Calculations on Ca2RuTaO6 [P4/mmm] (at 12 GPa) with GGA-PBEsol yield a volume of 11.6 Å³/atom.
Calculations on orthorhombic WNbO4 [Cmmm, no. 65] with GGA-PBE yield a density of states within about 0.2 eV of the Fermi level of 0.467 states/eV per atom.
With vdW-DF2, we obtain for MnFeCoPt [Pmm2] a density of states within about 0.4 eV of the Fermi level of 0.984 states/eV per atom and a largest spin moment on one atom of 2.915 μB.
With revPBE, we obtain for cubic NiMo2 [Fm-3m, no. 225] (at a pressure of 3 GPa) a density of states within about 0.2 eV of the Fermi level of 1.222 states/eV per atom and a mean Fermi velocity of 3.639 10⁵ m/s.
With SevenNet-0 (machine-learned potential), we obtain for hexagonal ZrBaS3 [P63/mmc, no. 194] (remark: without LO-TO splitting) a highest zone-center phonon of 360 cm-1.
Calculations on tetragonal Ta2CaO6 [P42/mnm, no. 136] with GGA-PBE yield a calculated smallest direct gap of 2.611 eV.
With GGA-PBE, we obtain for Sb4Bi3Br3 [C2/m] (at 1 GPa) a lattice constant a of 23.05 Å, a lattice constant b of 4.008 Å, a lattice constant c of 7.215 Å, a density of 6.869 g/cm³, a mean distance to the nearest neighbour of 3.017 Å and a shortest distance from Bi to its first shell of neighbours of 2.959 Å.
Calculations on Fe3RhN [Pm-3m] (-1.6% biaxial strain in the (111) plane) with r²SCAN yield a magnetic moment of 1.93 μB/atom. Experimentally, unstrained Fe3RhN (Pm-3m) has a net moment of 1.66 μB/atom (from the saturation magnetisation).
With WC, we obtain for Ta3Nb4N7 [I4/mmm] (I4/mmm order with 38% unlike pairs) (remark: doubtful: it includes the strain energy of another functional's geometry) a formation energy of -1.34 eV/atom.
With GGA-PBE, we obtain for tetragonal PtCoFeTi [P4mm, no. 99] ([110] axis strained by +3%, remaining dimensions unchanged) (remark: doubtful) an energy relative to the unstrained cell of 9.792 meV/atom.
Calculations on cubic PbTiO3 [Pm-3m] with PET-MAD-S 1.6+D3(BJ) (machine-learned potential) yield a volume of 12.1 Å³/atom. When PbTiO3 (P4mm) is measured, the volume is 12.67 Å³/atom (158 K, diffraction).
Calculations on Li4GeCO6 [C2] (at 16 GPa) with DFT-LDA yield a calculated smallest direct gap of 4.673 eV.